Calculated properties

Compound, Space group, Case, Method, Remark, Result, experiment
vanadium trichloride, -, "ultrathin sheet, biaxial in-plane strain ε = -1.2%", DFT (PBE), -, average nearest-neighbor distance 2.379 Å; thickness between the outermost atoms 2.730 Å; minimum first-shell distance around Cl 2.379 Å; longest Cl bond length in the first coordination shell 2.379 Å, -
In₄AsPN₂, "P-42m, No. 111", -, DFT (PBEsol), -, cell volume per atom 21 Å³/atom, -
Zn₄S₃Te, "Cm, No. 8", -3% isotropic strain within the (001) plane, r2SCAN meta-GGA, -, "computed direct gap Eg,dir 1.242 eV", -
Sr4SeS3, Pm-3m, -, MACE-MPA-0 (machine-learned potential), -, isotropic shear modulus μ (Hill approximation) 30.94 GPa; VRH-averaged elastic modulus E 75.73 GPa; elastic stiffness constant C11 100.9 GPa; elastic stiffness constant C12 18.10 GPa; elastic stiffness constant C44 25.42 GPa; Poisson's ratio (Voigt–Reuss–Hill average) 0.224, -
YScN2, C2/m, +1.6% uniaxial strain along [100], DFT (PBEsol), without LO-TO splitting, maximum zone-center phonon frequency (no LO-TO splitting) 605 cm⁻¹, -
MgSnZn2O4, P-42m, -1.6% uniaxial strain along [001], mBJ, -, electron effective mass m* 0.64 mₑ, -
Fe₂CuNi₅, "Pmmm, No. 47", +0.5% isotropic strain within the (001) plane, DFT (PBE), -, longest Cu bond length in the first coordination shell 2.561 Å; strain component in the direction normal to (001) -0.605 %, -
Fe₂CoPd₅, "P4/mmm, No. 123", -, PET-OMat-S (machine-learned potential), -, isotropic shear modulus μ (Hill approximation) 70.06 GPa; VRH-averaged elastic modulus E 181.2 GPa; elastic stiffness constant C11 263.0 GPa; elastic stiffness constant C12 56.69 GPa; elastic stiffness constant C13 117.5 GPa; elastic stiffness constant C33 203.0 GPa, -
Nb₈Al₂C₃N₃, "P-3m1, No. 164", uniaxially strained by +2.25% along [0001], DFT (PBE), -, cell volume per atom 13 Å³/atom, -
Si₂GeSn, "P-4m2, No. 115", -2.4% isotropic strain within the (001) plane, DFT (PBE), -, cell volume per atom 24 Å³/atom, -
Ga₂AlAs₃, "P3m1, No. 156", -, PET-MAD-S 1.6 (machine-learned potential), -, cell volume per atom 23 Å³/atom, -
cubic strontium titanium trioxide, -, +2% isotropic strain within the (001) plane, DFT (PBE), -, average high-frequency dielectric constant 6.288, unstrained SrTiO3 (Pm-3m): electronic permittivity = 6.2 (square of refractive index)
Mn₂Rh₃Ga₂As, "Pbam, No. 55", -, DFT (PBE), -, maximum spin magnetic moment on a single atom 3.120 Bohr magnetons, -
AuBiH₄, "Cmmm, No. 65", under 3 GPa pressure, PBE+D3(BJ), doubtful, c-axis lattice parameter 3.275 Å; average nearest-neighbor distance 1.879 Å, -
Hf3ZrN4, Cmmm, at 3 GPa, PET-MAD-S 1.6 (machine-learned potential), -, cell volume per atom 12 Å³/atom, -
PdAuSn₄Sb₄, "C222, No. 21", -, DFT (PBEsol), -, longest Au bond length in the first coordination shell 2.903 Å, -
Sc₂CS, "P3m1, No. 156", "-2.25% (0001) biaxial strain, out-of-plane dimension fixed", DFT (PBE), -, energy relative to the unstrained structure 11.75 meV per atom; ⟨σ∥⟩ (tension positive) -4.099 GPa, -
beta-gallium sesquioxide, "C2/m, No. 12", +1.5% isotropic strain within the (010) plane, GFN1-xTB (tight binding), -, cell volume per atom 11 Å³/atom, "unstrained Ga2O3 (C2/m): volume = 10.44 Å³/atom (273 K, diffraction)"
In₂Ga₂AlAs₅, "Cm, No. 8", uniaxially strained by +0.5% along [001], r2SCAN meta-GGA, -, cell volume per atom 25 Å³/atom, -
Ca2AuN, Fm-3m, -, MACE-MPA-0 (machine-learned potential), doubtful: the cell is unstable against strain in DFT, elastic stiffness constant C11 119.7 GPa; elastic stiffness constant C12 26.45 GPa; elastic stiffness constant C44 -14.92 GPa, -
Cu₂CN₂, "I4/mmm, No. 139", -2.25% isotropic strain within the (100) plane, vdW-DF-cx, without LO-TO splitting, maximum zone-center phonon frequency (no LO-TO splitting) 1959 cm⁻¹, -
Co₂Ag₂In₃Al₃, "Pm, No. 6", -, DFT (PBEsol), -, minimum first-shell distance around Al 2.333 Å; longest Al bond length in the first coordination shell 3.129 Å, -
HgZn₂S₃, "P3m1, No. 156", -, PET-MAD-S 1.6 (machine-learned potential), -, bulk modulus B 67 GPa, -
zinc-blende AlP, F-43m, -, PET-OMat-S (machine-learned potential), -, cell volume per atom 21 Å³/atom, -